DFT results

D022 TaAl3 was studied in r²SCAN0, where its lattice constant a equals 3.820 Å and its lattice parameter c equals 8.490 Å. In the lab, it shows a = 5.433 Å (D0_22 type, larger face-centred cell). Li2MoO3(TeO3) in P21/c, monoclinic was studied in r²SCAN0, where its lattice constant a equals 5.350 Å, its unit-cell edge length b equals 12.995 Å, its lattice parameter c equals 8.372 Å and its interaxial angle β equals 124.50 degrees. Na6Si3OS8 in P21/c was studied in PBE+D3, where its lattice constant a equals 6.709 Å, its unit-cell edge length b equals 14.206 Å, its lattice parameter c equals 17.217 Å and its interaxial angle β equals 112.61 degrees. mullite-type Bi2Ga4O9 was studied in PBE+D3, where its lattice constant a equals 7.959 Å, its unit-cell edge length b equals 8.387 Å and its lattice parameter c equals 5.959 Å. Experiment gives it a = 7.733, b = 8.173, c = 5.823 Å (293 K, diffraction, on the paper's own axes). HoIr in Pm-3m was studied in vdW-DF3-opt2, where its lattice constant a equals 3.380 Å. When it is measured, a = 3.383 Å (CsCl type). Ni3Si in Pm-3m, cubic was studied in r²SCAN0, where its lattice constant a equals 3.434 Å. In the lab, it shows a = 3.506 Å. Within rev-vdW-DF2, cubic KNbO3 is found to have a lattice constant a of 4.006 Å. Experiment gives it a = 4.007 Å (cubic perovskite). Within PBE0, LaCuOSe in P4/nmm, tetragonal is found to have a lattice constant a of 4.058 Å and a lattice parameter c of 8.850 Å. When it is measured, a = 4.067, c = 8.797 Å (powder, X-ray diffraction). Within r²SCAN0, ThOS in P4/nmm is found to have a lattice constant a of 3.963 Å and a lattice parameter c of 6.753 Å. As measured, it has a = 3.958, c = 6.747 Å (100 K, diffraction). HfAu in P4/nmm was studied in PBEsol, where its lattice constant a equals 3.462 Å and its lattice parameter c equals 6.274 Å. Measurements on HfAu (P4/nmm) find a = 3.46 Å (TiCu type (B11)). PbAlO(BO3) in Pnma, orthorhombic was studied in r²SCAN+D3, where its lattice constant a equals 6.935 Å, its unit-cell edge length b equals 5.729 Å and its lattice parameter c equals 8.048 Å. In the lab, it shows a = 6.921, b = 5.713, c = 8.021 Å (295 K, powder neutron diffraction, on the paper's own axes). α-MnAs in P63/mmc was studied in r²SCAN, where its lattice constant a equals 3.748 Å and its lattice parameter c equals 5.707 Å. Measurements on it find a = 3.71, c = 5.69 Å (NiAs type). D019 Mn3Ge was studied in BLYP, where its lattice constant a equals 5.235 Å and its lattice parameter c equals 4.302 Å. In the lab, it shows a = 5.36, c = 4.32 Å (hexagonal DO19). L12 PdAu3 was studied in rev-vdW-DF2, where its lattice constant a equals 4.070 Å. Within revPBE, Sr3Cr2O8 in R-3m, rhombohedral is found to have a lattice constant a of 5.706 Å and a lattice parameter c of 20.414 Å. As measured, it has a = 5.572, c = 20.172 Å (trigonal R-3m, 300 K, powder XRD). C15 MgCu2 was studied in revTPSS, where its lattice constant a equals 6.943 Å. Experimentally, MgCu2 (Fd-3m) has a = 7.04 Å (Cu2Mg type (C15)). ErSi in Cmcm was studied in r²SCAN0, where its lattice constant a equals 4.214 Å, its unit-cell edge length b equals 10.392 Å and its lattice parameter c equals 3.772 Å. When it is measured, a = 4.19, b = 10.35, c = 3.78 Å (diffraction, on the paper's own axes). CaCuP2O7 in P21/c, monoclinic was studied in RPBE, where its lattice constant a equals 5.400 Å, its unit-cell edge length b equals 8.262 Å, its lattice parameter c equals 13.689 Å and its interaxial angle β equals 110.60 degrees. GdAlO3 perovskite in Pnma was studied in r²SCAN0, where its lattice constant a equals 5.276 Å, its unit-cell edge length b equals 7.403 Å and its lattice parameter c equals 5.225 Å. Measurements on GdAlO3 (Pnma) find a = 5.305, b = 7.449, c = 5.254 Å (295 K, diffraction, on the paper's own axes). Within AM05, chalcopyrite MnGeAs2 is found to have a lattice constant a of 5.743 Å and a lattice parameter c of 10.946 Å. Within PBE+D3, stannite Cu2ZnSnSe4 is found to have a lattice constant a of 5.680 Å and a lattice parameter c of 11.360 Å. Experiment gives it a = 5.688, c = 11.401 Å (powder XRD). HfAu2 in I4/mmm, tetragonal was studied in HSEsol, where its lattice constant a equals 3.521 Å and its lattice parameter c equals 8.659 Å. Measurements on it find a = 3.52 Å (MoSi2 type). chalcopyrite AgInTe2 was studied in r²SCANh, where its lattice constant a equals 6.514 Å and its lattice parameter c equals 12.794 Å. Measurements on it find a = 6.42, c = 12.59 Å (chalcopyrite, 298 K). Within B3LYP, Tl2Cd2(SO4)3 in P213, cubic is found to have a lattice constant a of 10.630 Å. In experiments on it, a = 10.385 Å (langbeinite). ErAu in Pm-3m, cubic was studied in revPBE, where its lattice constant a equals 3.594 Å. Experimentally, ErAu (Pm-3m) has a = 3.535 Å (CsCl type, 298 K). PbB4O7 in Pmn21, orthorhombic was studied in r²SCAN+rVV10, where its lattice constant a equals 10.815 Å, its unit-cell edge length b equals 4.445 Å and its lattice parameter c equals 4.235 Å. As measured, it has a = 10.86, b = 4.463, c = 4.251 Å (293 K, diffraction, on the paper's own axes). Within B3LYP, hcp Tm is found to have a lattice constant a of 3.576 Å and a lattice parameter c of 5.641 Å. Measurements on it find a = 3.538, c = 5.554 Å (α, 298 K). Pb3BiV3O12 in Cc, monoclinic was studied in LDA, where its lattice constant a equals 10.571 Å, its unit-cell edge length b equals 14.939 Å, its lattice parameter c equals 9.155 Å and its interaxial angle β equals 125.28 degrees. Th3P4-type La3S4 was studied in BLYP, where its lattice constant a equals 8.939 Å. When it is measured, a = 8.72 Å. vacancy-ordered double perovskite Rb2TeBr6 in Fm-3m, cubic was studied in LDA, where its lattice constant a equals 10.429 Å. In experiments on Rb2TeBr6 (Fm-3m), a = 10.774 Å (synchrotron powder X-ray diffraction). Rb2CuCl4 in Cmce, orthorhombic was studied in revPBE+D3, where its lattice constant a equals 15.786 Å, its unit-cell edge length b equals 7.136 Å and its lattice parameter c equals 7.136 Å. Experiment gives it a = 15.534, b = 7.197, c = 7.187 Å (diffraction, on the paper's own axes). orthorhombic Cs2SO4 was studied in LDA, where its lattice constant a equals 7.994 Å, its unit-cell edge length b equals 6.075 Å and its lattice parameter c equals 10.634 Å. Experimentally, it has a = 6.26 Å (oP28, on the paper's own axes).